DFT results

Compound	Symmetry	System	Functional	Remark	Result	lab value
tetragonal ordered Hf$_{0.5}$Zr$_{0.5}$O$_2$(110) slab	I4$_1$/a, #88	7.1 Å slab	HSE03	-	electron affinity 1.75 eV	-
cubic ordered Na$_{0.25}$Li$_{0.75}$F	Pm-3m, #221	-	r2SCAN	-	highest zone-centre vibration of the computed cell 490.5 cm⁻¹; energy of mixing from LiF and NaF in the Fm-3m structure 73.75 meV/atom	-
trigonal In$_2$GaN$_3$	P3m1, #156	Sn substituting for Ga (SnGa) (site 1 of 2), 1 of 6 replaced	PBE	doubtful	substitution energy 1.04 eV	-
ordered Ta$_{0.5}$Nb$_{0.5}$C	-	(10-10) slab, ~8 Å thick	r2SCAN	-	work function 4.61 eV	-
Heusler TiRu2Al	Fm-3m	-	r2SCAN	doubtful	density of states within about 0.4 eV of the Fermi level 0.706 states/eV per atom	-
orthorhombic RuCoNiSi$_6$(100) slab	Imm2, #44	5.7 Å slab	PET-OMat-S (machine-learned potential)	-	surface energy 1.42 J/m²	-
LiGaSe2	I-42d	-	MS2	-	calculated smallest direct gap 2.692 eV	band gap = 3.4 eV (powder, optical band gap)
Janus SnSSe	P3m1	sheet, 1 layer	LDA	-	mean electron effective mass 0.33 electron masses	-
orthorhombic ordered Mg$_{0.25}$Zn$_{0.25}$Cd$_{0.5}$O	Amm2, #38	-	PBEsol+D3	doubtful: it includes the strain energy of another functional's geometry	formation energy -1.55 eV per atom	-
rhombohedral Co$_2$TiSnO$_6$	R3, #146	-	rigid-ion Morse (force field)	-	bulk modulus 148 GPa	-
monoclinic SnPtSe$_4$	C2/m, #12	2D slab, 2L	PBE+D3(BJ)	-	cleavage energy 0.43 J/m²	-
orthorhombic BaZn$_2$As$_2$(010) slab	Pnma, #62	8.4 Å slab	PET-OMat-S (machine-learned potential)	-	surface energy 0.51 J/m²	-
MnGa2S4	-	Bi substituting for Mn in a sheet, 1 in 4	PBE	-	lattice constant a 3.750 Å; height between the outermost atoms 9.679 Å; mean distance from the doped site to its 4 nearest neighbours 2.669 Å; change in area per atom 0.951 %	-
fcc Cu(111) slab	-	4.1 Å slab	LDA	doubtful: it includes the strain energy of another functional's geometry	surface energy 1.81 J/m²	Cu (Fm-3m): mean surface energy = 1.78 J/m²
trigonal InAl$_2$Sb$_3$(11-20) slab	P3m1, #156	4.5 Å slab	PBE0@PBE	-	calculated band gap 2.58 eV	-
chalcopyrite MgSiAs$_2$(110) slab	-	4.2 Å slab	r²SCAN+rVV10	-	calculated smallest direct gap 1.512 eV	bulk MgSiAs2 (I-42d): band gap = 1.83 eV
TaNb3AsP3	Cm	-	r²SCAN+SOC	-	density of states within about 0.4 eV of the Fermi level 0.208 states/eV per atom	-
tetragonal ordered AlP$_{0.5}$Sb$_{0.5}$	P-4m2, #115	neutral P vacancy (VP), 32-atom host supercell, chemical potentials taken from the elemental phases	LDA	doubtful: it includes the strain energy of another functional's geometry	formation energy 3.72 eV	-
rhombohedral InGaS$_3$(11-20) slab	R3c, #161	12.7 Å slab	PBEsol	-	ionization potential 6.61 eV	-
ordered AlTe$_{0.25}$Se$_{0.25}$S$_{0.5}$	-	neutral S vacancy (VS) (site 2 of 2) in a sheet, 32 atoms per supercell	HSE06@PBE	doubtful	ionization potential 5.70 eV	-
rhombohedral ordered In$_{0.25}$Ga$_{0.25}$Al$_{0.5}$Sb	R3m, #160	-	PBEsol	doubtful: the gap is so narrow that the bands may be crossed or inverted	calculated band gap 0.06 eV	-
cubic SiGe$_4$C$_3$	P-43m, #215	-	SCAN	-	energy of mixing from Si5C3 and Ge5C3 in the P-43m structure 64.67 meV/atom	-
trigonal Pt$_4$O$_4$SeS$_3$	P3m1, #156	2D slab, 1 ML	HSE06@PBE	doubtful	electron affinity 4.11 eV	-
tetragonal Ag$_2$NiSn	P4/nmm, #129	-	PBEsol	-	bulk modulus 119 GPa	-
příbramite (CuSbSe$_2$)	-	(010) slab, 6.1 Å slab	PBE	-	electron affinity 4.22 eV	CuSbSe2 (Pnma): electron affinity = 3.84 eV (hydrazine solution-processed film, from valence band edge plus gap)
LaSe	-	(001) slab, ~9 Å thick	PBE	-	density of states within about 0.2 eV of the Fermi level 0.489 states/eV per atom	-
rhombohedral BaTiO$_3$	-	neutral Ba vacancy (VBa), 35 atoms per supercell	PBEsol	-	net spin moment of the cell 1.967 μB; largest spin moment on one atom 0.152 μB	-
RuAl2	I4/mmm	Cu substituting for Ru, 1 in 9	PBE	-	lattice constant a 3.165 Å; lattice constant c 8.420 Å; mean distance from the doped site to its 14 nearest neighbours 2.811 Å; change in volume per atom 0.287 %	-
hexagonal HfMoN$_2$	P-6m2, #187	B substituting for N (BN), 1 of 18 replaced	LDA	doubtful: it includes the strain energy of another functional's geometry	substitution energy 2.33 eV	-
orthorhombic ordered Ge$_{0.25}$Si$_{0.75}$O$_2$	Cmmm, #65	neutral interstitial F atom (F$_{\mathrm{i}}$), 24 atoms per supercell	LDA	-	net spin moment of the cell 1 μB; largest spin moment on one atom 0.604 μB	-
C40 NbSi2	P6422	(0001) surface, 4.4 Å film	vdW-DF-C09	-	calculated band gap 0.00 eV	bulk NbSi2 (P6222): band gap = 0 eV (a metal, no gap)
orthorhombic TiMo(010) slab	Cmmm, #65	6.9 Å slab	LDA	-	work function 4.92 eV	-